First-principles data

Formula & Symmetry & System & Functional & Remark & Result & experiment \\
\hline
smithsonite (ZnCO3) & R-3c & at 6 GPa & LDA & - & average volume per atom 8.7 Å^3/atom & ZnCO3 (R-3c) at ambient pressure: volume = 9.39 Å³/atom (diffraction) \\
V5Si & R-3m & - & SevenNet-0 (machine-learned potential) & - & G$_{H}$ 43.97 GPa; modulus of elasticity (Hill average) 121.3 GPa; polycrystalline Poisson's ratio ν (Hill average) 0.379; isotropic aggregate V$_{P}$ 6.205 km/s; shear sound speed (polycrystalline) 2.736 km/s; Debye temperature from elastic constants 387.9 K & - \\
ZnAs & Pbca & - & revM11 & - & calculated E$_{gap}$ 5.25 eV & band gap = 0.9 eV (diffuse reflectance) \\
hexagonal Sc$_{2}$Se & P6$_{3}$mc & in the unit cell of Sc$_{2}$S & r²SCAN & - & lowest ω$_{opt}$(Γ) (< 0 if imaginary) 66.00 cm⁻¹ & - \\
MgIn2Se2S2 & P1 & - & r²SCAN & - & average volume per atom 27.2 Å^3/atom & - \\
VNbO4 & Cmm2 & - & PBEsol & - & magnetic moment per atom 0.30 Bohr magnetons per atom & - \\
trigonal RbCdIrBr$_{6}$ & P312 & - & TM & - & electron band mass 2.36 m₀ & - \\
trigonal Hg$_{3}$Cd$_{3}$SeTe$_{5}$ & P3m1 & - & HSE06 & - & calculated E$_{g}$^dir 0.202 eV & - \\
GeGaSbS & P3m1 & - & r2SCAN+D3(BJ)-ATM & - & average volume per atom 26.0 Å^3/atom & - \\
tetragonal CuGaCl$_{4}$ & I$\bar{4}$ & -1% biaxial strain parallel to (001) & HSE06 & - & calculated E$_{g}$^dir 3.890 eV & - \\
monoclinic MgZnSi$_{2}$As$_{4}$ & Pc & - & r²SCAN & - & static relative permittivity 11.6 & - \\
rhombohedral TiV$_{2}$MoO$_{6}$ & R3 & -1.2% biaxial strain parallel to (11$\bar{2}$0) & HSE06 & doubtful & magnetic moment per atom 0.20 Bohr magnetons per atom & - \\
InGa2Sb3 & I-4m2 & at 1 GPa & PET-MAD-S 1.6+D3(BJ) (machine-learned potential) & - & orientation-averaged phonon thermal conductivity at 300 K 14.09 W/m·K; lattice contribution to the thermal conductivity normal to the c axis at 300 K 15.67 W/m·K; mean κ$_{lat}$ of the monoisotopic crystal at T = 300 K 14.25 W/m·K & - \\
HfNb3P2 & I4mm & - & r2SCAN+SOC & - & D(E) averaged from about 0.2 eV below to about 0.2 eV above E$_{F}$ 0.551 states/eV per atom & - \\
orthorhombic TiNbC$_{2}$ & Pmm2 & - & HSE06 & - & lowest ω$_{opt}$(Γ) (< 0 if imaginary) -89.47 cm⁻¹ & - \\
cubic ScHfRuCu & F$\bar{4}$3m & - & SOGGA & - & average volume per atom 16.2 Å^3/atom & - \\
cubic MgPtCu$_{4}$ & F$\bar{4}$3m & - & PBEsol & - & orientationally averaged unscreened plasma frequency 5.555 eV; direction-averaged ρλ 10.46 10⁻¹⁶ Ω m²; polycrystalline Poisson's ratio ν (Hill average) 0.333; isotropic aggregate V$_{P}$ 4.758 km/s; shear sound speed (polycrystalline) 2.379 km/s; Debye temperature from elastic constants 338.5 K & - \\
LaNbO4 & I41/a & +1.5% uniaxial strain along [001] & PBEsol & without LO-TO splitting & top zone-centre optical mode 793 cm⁻¹ & unstrained LaNbO4 (monoclinic fergusonite, C2/c): highest zone-centre phonon = 803.4 cm⁻¹ (powder, 300 K, Raman spectroscopy) \\
tetragonal BaCuZn$_{3}$ & I4mm & - & r²SCAN & - & D(E) averaged from about 0.2 eV below to about 0.2 eV above E$_{F}$ 0.570 states/eV per atom; orientationally averaged unscreened plasma frequency 5.081 eV; Drude plasma frequency for light polarized in the basal plane 5.503 eV; Drude ħω_p (c-axis component) 4.109 eV; ρλ figure of merit for basal-plane transport 10.83 10⁻¹⁶ Ω m²; ρ × λ parallel to the c axis 18.73 10⁻¹⁶ Ω m² & - \\
cubic TiAlCo$_{4}$ & F$\bar{4}$3m & - & PBEsol & - & polycrystalline Poisson's ratio ν (Hill average) 0.254; isotropic aggregate V$_{P}$ 6.518 km/s; shear sound speed (polycrystalline) 3.741 km/s; Debye temperature from elastic constants 546.9 K & - \\
orthorhombic TiSe$_{2}$ & Pnma & - & SevenNet-l3i5 (machine-learned potential) & doubtful: it relaxed to a cell whose proportions differ from the given one's by over 8% & average volume per atom 19.7 Å^3/atom & TiSe2 (P-3m1): volume = 21.60 Å³/atom (diffraction) \\
tetragonal CuSbN$_{2}$ & I$\bar{4}$2d & - & PBEsol & metallic, and in good metals electrons carry most of the heat; the lattice part leaves out scattering by electrons, so may be too high & lowest ω$_{opt}$(Γ) (< 0 if imaginary) 74.39 cm⁻¹; orientation-averaged phonon thermal conductivity at 300 K 5.225 W/m·K; lattice contribution to the thermal conductivity normal to the c axis at 300 K 4.827 W/m·K; lattice contribution to the c-axis thermal conductivity at 300 K 6.021 W/m·K; mean κ$_{lat}$ of the monoisotopic crystal at T = 300 K 5.243 W/m·K & - \\
rhombohedral Pb$_{4}$Mg$_{3}$Se$_{2}$Te$_{5}$ & R3m & - & revPBE0 & - & average volume per atom 39.2 Å^3/atom & - \\
monoclinic Bi$_{4}$Se$_{4}$Br$_{3}$Cl & Cm & - & TASK & - & calculated E$_{g}$^dir 2.272 eV & - \\
tetragonal MgZr$_{3}$ & I4/mmm & +1.5% biaxial strain parallel to (001) & PBEsol & - & lowest ω$_{opt}$(Γ) (< 0 if imaginary) 113.1 cm⁻¹ & - \\
cubic Pt$_{7}$Sn & Fm$\bar{3}$m & - & GFN1-xTB (tight binding) & without LO-TO splitting & top zone-centre optical mode 177 cm⁻¹ & - \\
orthorhombic HfTi$_{2}$Fe$_{3}$Al$_{6}$ & Imm2 & in the unit cell of HfTi$_{2}$Ru$_{3}$Al$_{6}$ & HSE06 & - & calculated E$_{gap}$ 0.73 eV & - \\
orthorhombic SnGe & Imm2 & +2.25% [010]/[100] shear strain & r²SCAN & - & lowest ω$_{opt}$(Γ) (< 0 if imaginary) 37.37 cm⁻¹ & - \\
trigonal CsAu$_{3}$S$_{2}$ & P$\bar{3}$m1 & - & r²SCAN & - & lowest ω$_{opt}$(Γ) (< 0 if imaginary) 41.77 cm⁻¹ & - \\
Mg2AlNbO6 & Fm-3m & - & r²SCAN & - & calculated E$_{gap}$ 2.44 eV & - \\
trigonal Ba$_{3}$HfSnPbO$_{9}$ & P3m1 & in the unit cell of Ba$_{3}$HfTiSnO$_{9}$ & PBEsol & - & static relative permittivity 25.1 & - \\
trigonal InAlBP$_{3}$ & P3m1 & - & HSE06 & without LO-TO splitting & top zone-centre optical mode 729 cm⁻¹ & - \\